formula  symmetry  system  functional  calculated bandgap [eV]  measured
SrRu₂O₆(10-11) surface  P-31m  t_film = 10.2 Å  DFT (LDA)  0.00  bulk SrRu2O6 (P-31m): band gap = 0.4 eV (single crystal, 10 K, Ru L3 RIXS)
Al4B2N2As3P  P1  -  LAK  0.74  -
ordered Ta₀.₅Nb₀.₅Mo₀.₅W₀.₅Se₄  Pm  -  BEEF-vdW  0.00  -
Sc₃As₂S(010) surface  Immm  t_film = 8.0 Å  hybrid DFT (HSE06)  0.00  -
Ga₃B₂NP₄(11-20) surface  R3m  t_film = 6.9 Å  r2SCAN+SOC  1.13  -
CuPt-ordered In2PAs  R3m  (11-20) surface, 8.5 Å film  WC  1.18  -
CaHgI₂  R-3m  -  hybrid DFT (HSE06)  4.22  -
Ti2Ni2CuAl5  P4/mbm  (100) surface, 13.0 Å film  hybrid DFT (HSE06)  0.00  -
Mo2RuNi  I4/mmm  -  rMS-RPBEl  0.00  -
BaCdOS  P63mc  -  hybrid DFT (HSE06)  3.04  -
La₂PdGe₂(010) surface  C2/m  t_film = 6.6 Å  DFT (r2SCAN)  0.00  -
AlSe (aluminum monoselenide)  Cmcm  -  PBEsol+D3(BJ)  1.05  -
Pt₄AgZn₅(110) surface  P4/mmm  t_film = 8.0 Å  hybrid DFT (HSE06)  0.00  -
TiNi2Cu  Pmmn  (001) surface, 4.4 Å film  hybrid DFT (HSE06)  0.00  -
Sc₂S₃ (scandium sesquisulfide)  Fddd  (001) surface plane, t_film = 5.5 Å  hybrid DFT (HSE06)  2.65  bulk Sc2S3 (Fddd): band gap = 2.8 eV
Y₂NiF₈  C2/m  -  hybrid DFT (HSE06)  6.25  -
beta-SrHN  -  -  DFT (LDA)  1.87  -
Na₂AgCl₃(010) surface  Immm  t_film = 11.1 Å  hybrid DFT (HSE06)  4.31  -
TaRu₂In(110) surface  P4/mmm  t_film = 9.0 Å  r2SCAN+rVV10  0.00  -
Mg₂SnO₄ (magnesium orthostannate)  Pbam  -  DFT (r2SCAN)  3.75  -
ordered Cs₀.₅Rb₀.₅BrF(100) surface  I4mm  t_film = 8.3 Å  HSEsol+SOC  2.96  -
Hf₂SiAsTe₂  P-4m2  -  HSE06+D3(BJ)  0.00  -
Y₃Cu₂Zn₄(001) surface  C2/m  t_film = 22.7 Å  HSE12s  0.00  -
Pb3SnS4  P21/m  (010) surface, 10.3 Å film  r2SCAN+rVV10  0.82  -